{"formula": "Al₆AsP₅", "sg": "C222", "xc": "PBEsol", "volume [Å³/atom]": 20.8}
{"formula": "CrF₂O₃Re", "sg": "P2₁/m", "xc": "PBE+U", "volume [Å³/atom]": 13.9}
{"formula": "C₃N₄Nb₅V₂", "sg": "Imm2", "case": "+2.4% biaxial strain in the (001) plane", "xc": "PET-OMAD-S (machine-learned potential)", "volume [Å³/atom]": 10.5}
{"formula": "CoCu", "sg": "P6̄m2", "case": "-0.8% biaxial strain in the (11-20) plane", "xc": "SevenNet-l3i5 (machine-learned potential)", "volume [Å³/atom]": 11.3}
{"formula": "MnNaO₄Sc", "sg": "Imma", "xc": "PBE+U", "volume [Å³/atom]": 12.2}
{"formula": "wurtzite cuprous chloride", "xc": "PET-OMat-S (machine-learned potential)", "volume [Å³/atom]": 19.7, "measured": "volume = 21.25 Å³/atom (diffraction)"}
{"formula": "PbSnF₄ (lead tetrafluorostannate)", "sg": "C222₁", "case": "-2% biaxial strain in the (010) plane", "xc": "r2SCAN", "volume [Å³/atom]": 16.9}
{"formula": "Pt₂SnTaTe₈", "sg": "P2/m", "xc": "PBEsol", "volume [Å³/atom]": 26.8}